First-principles data

We ran DFT-r2SCAN on rhombohedral zinc(II) selenide (R3m) (same cell size and shape as ZnS) (remark: without LO-TO splitting) and found that its top optical phonon is 291 cm-1. Experiment gives unstrained ZnSe (zinc blende, F-43m) a highest zone-centre phonon of 205 cm⁻¹ (powder, 300 K, Raman scattering).
When MgOCl (C2/m) is calculated with r²SCAN+rVV10 (remark: doubtful), the hole mass (harmonic mean over directions) is 1.613 m_e.
We ran PET-OMAD-S (machine-learned potential) on monoclinic Lu5ScBi3Te3 (Cm) and found that its volume is 27.7 Å³/atom.
When InGa4P2As3 (R3m) (-1.2% biaxial strain in the (0001) plane) is calculated with DFT-HSE06, the lattice constant a is 3.969 Å, the lattice constant c is 49.55 Å, the density is 5.013 g/cm³, the mean distance to the nearest neighbour is 2.412 Å, the shortest distance from As to its first shell of neighbours is 2.441 Å and the longest distance from As to its first shell of neighbours is 2.633 Å.